DFT results

When BaO3Ti (Amm2) is measured, the volume is 12.87 Å³/atom (diffraction). Calculations on orthorhombic perovskite BaO₃Ti with PET-OMat-S+D3(BJ) (machine-learned potential) yield a V/N of 13.1 Å3/atom.
With PBE, we obtain for MgZnW2O8 [P2] (+1% biaxial strain in the (001) plane) a V/N of 11.5 Å3/atom.
Experiment gives InSb (F-43m) a volume of 34.12 Å³/atom (diffraction). Calculations on wurtzite InSb [P6₃mc] with AM05 yield a V/N of 34.9 Å3/atom.
With r2SCAN+D3(BJ), we obtain for Mo₂SSe₇W₂ [Pm] a V/N of 20.2 Å3/atom.
As measured, unstrained Mn3NPt (Pm-3m) has a volume of 12.53 Å³/atom (diffraction). With PBEsol, we obtain for Mn₃NPt [R3̄m] ((101̄0) in-plane biaxial strain of +3%) a V/N of 11.3 Å3/atom.
Measurements on SeZn (F-43m) find a volume of 22.55 Å³/atom (diffraction). With LDA, we obtain for SeZn a V/N of 21.4 Å3/atom.
With MACE-MPA-0 (machine-learned potential), we obtain for HfP₂Sr [R3̄m] (pressurized to 1.5 GPa) a V/N of 22.3 Å3/atom.
Calculations on GeSiTaTi [Pmmm] ((010) in-plane biaxial strain of -2%) with MACE-MPA-0 (machine-learned potential) yield a V/N of 15.6 Å3/atom.
With PBE+D3(BJ), we obtain for Janus SnSSe [P3m1] (at 4 GPa) a V/N of 21.9 Å3/atom.
With PET-OMat-S (machine-learned potential), we obtain for WMoAl10 [P312] a V/N of 15.4 Å3/atom.
Calculations on L12 NiPt₃ [Pm3̄m] with PBE yield a V/N of 14.6 Å3/atom.
In experiments on Al (Fm-3m), the volume is 16.60 Å³/atom (diffraction). With PBEsol, we obtain for hcp Al [P6₃/mmc] a V/N of 16.3 Å3/atom.
With r2SCAN, we obtain for C₂SiV [P6₃mc] (uniaxial [11̄00] strain of -0.75%) a V/N of 10.9 Å3/atom.
Calculations on N₂TaTi [I4₁/amd] with r2SCAN yield a V/N of 10.1 Å3/atom.
With Stillinger-Weber (force field), we obtain for HgS₄Zn₃ [Pm] (pressurized to 1.5 GPa) a V/N of 20.7 Å3/atom.
Calculations on Pb2HfTiO6 [Amm2] with PBEsol yield a V/N of 13.3 Å3/atom.